DFT results

Compound & Symmetry & Case & Functional & Remark & Result & experiment \\
\hline
Mg$_{6}$PtAg & #139 & - & HSE06 & - & computed bandgap energy 0.0 eV & - \\
FrOsF$_{6}$ & #148 & - & r²SCAN+rVV10 & - & E$_{form}$ -2.4 eV/atom & - \\
ZrAuIn & #216 & constrained to the TiAuIn lattice & LAK & - & computed bandgap energy 0.8 eV & - \\
Pd$_{3}$Zn & #221 & - & HISS & - & lowest optical phonon frequency at Γ (imaginary shown as negative) 133.7 cm⁻¹ & - \\
TaCoGe & #129 & - & PBEsol & - & bulk modulus 223 GPa & - \\
CaGeN & #129 & +3% uniaxial strain parallel to [001] & HISS & - & V/N 16 Å^3/atom & - \\
GaAl$_{2}$N$_{3}$ & #71 & at 4 gigapascals & r2SCAN & - & maximum first-shell Al–neighbour separation r$_{max}$ 2.043 Å; relative volume variation -1.442 % & - \\
BaZrO3 & I4/mcm & +3% biaxial strain in the (001) plane, other dimensions held & rigid-ion Morse (force field) & doubtful & strain energy 33.59 meV per atom; average in-plane stress (σ$_{xx}$ + σ$_{yy}$)/2 (tensile > 0) 11.07 GPa & - \\
InS (indium monosulfide) & #58 & biaxially strained by +0.8% in the (001) plane & PBEsol & doubtful: it relaxed to a cell whose proportions differ from the given one's by over 8% & computed bandgap energy 0.8 eV & unstrained InS (Pnnm): band gap 1.9 eV (single crystal, 300 K, optical measurements) \\
C$_{2}$H$_{3}$AgClN & #11 & at 3 gigapascals & PBEsol+D3 & - & computed bandgap energy 2.7 eV & - \\
SrCa$_{4}$CdSe$_{6}$ & #12 & biaxially strained by -1.2% in the (010) plane & r²SCAN0 & - & computed bandgap energy 4.0 eV & - \\
Mg3MoP4 & Pmn21 & +1% uniaxial strain along [100] & PBEsol & - & computed minimum vertical band gap 0.895 eV & - \\
ordered Be$_{2}$Zn$_{0.5}$Cd$_{0.5}$Se$_{3}$ & #1 & - & HISS & - & bulk modulus 74 GPa & - \\
Ba3PtAu2Sb3 & R32 & - & LDA & - & DOS within ~0.2 eV of E$_{F}$ 0.238 states/eV per atom & - \\
RaGa$_{2}$H$_{6}$ & #160 & - & HSE06+BSE & - & binding energy of the lowest zero-momentum exciton 0.760 eV; first bright exciton energy E$_{X}$ 2.731 eV; refractive index at 589 nm including excitonic effects 2.200 & - \\
Cr$_{3}$N$_{2}$ & #166 & - & SevenNet-0 (machine-learned potential) & without LO-TO splitting & highest-frequency Γ mode without LO–TO splitting 710 cm⁻¹ & - \\
LaPt$_{2}$Si & #166 & - & r2SCAN & - & ρ(300 K) 17 μΩ cm & - \\
BaZnGe & P-6m2 & - & PET-OMat-S (machine-learned potential) & without LO-TO splitting & highest-frequency Γ mode without LO–TO splitting 181 cm⁻¹ & - \\
ordered BaMg$_{0.5}$Cd$_{1.5}$Ge$_{2}$ & #21 & biaxially strained by +0.5% in the (001) plane & HSE06 & doubtful & DOS within ~0.2 eV of E$_{F}$ 0.243 states/eV per atom & - \\
SrZnCu$_{2}$As$_{2}$ & #164 & - & PBEsol & - & lowest optical phonon frequency at Γ (imaginary shown as negative) 46.65 cm⁻¹ & - \\
Ag$_{4}$SrP$_{2}$ & #166 & - & HISS & doubtful & computed minimum vertical band gap 0.213 eV & - \\
AgCuCdSiS$_{4}$ & #82 & - & mBJ & - & electron effective mass 0.28 m₀ & - \\
ordered Ga$_{0.2}$Al$_{0.8}$P$_{0.4}$As$_{0.6}$ & #119 & -0.75% uniaxial strain parallel to [110] & PBEsol & - & low-frequency dielectric constant 12 & - \\
CdZn$_{2}$Se$_{3}$ & #157 & - & PBEsol & - & V/N 24 Å^3/atom & - \\
GaB2N2As & P3m1 & - & LDA & - & E$_{form}$ -0.3 eV/atom & - \\
Hf$_{2}$InAlC & #123 & - & PET-OMAD-S (machine-learned potential) & - & E$_{form}$ -0.4 eV/atom & - \\
Rb$_{3}$TlCl$_{4}$ & #139 & biaxially strained by -1.5% in the (100) plane & DD-RSH-CAM & - & computed bandgap energy 6.4 eV & - \\
Nb3Au2 & I4/mmm & - & HSE06 & - & computed bandgap energy 0.0 eV & - \\
Bi$_{3}$SbS$_{4}$Br$_{4}$ & #1 & biaxially strained by +1.2% in the (100) plane & HSE06+D3(BJ) & - & V/N 26 Å^3/atom & - \\
HfMoZrCN2 & Cmcm & at 4 GPa & HSE06 & - & computed bandgap energy 0.0 eV & - \\
RhCu$_{5}$ & #65 & - & HSE12s & - & θ$_{D}$ from elastic constants 321.0 K & - \\
SrK$_{2}$S$_{2}$ & #164 & - & DD-r²SCANH & - & computed bandgap energy 4.6 eV & - \\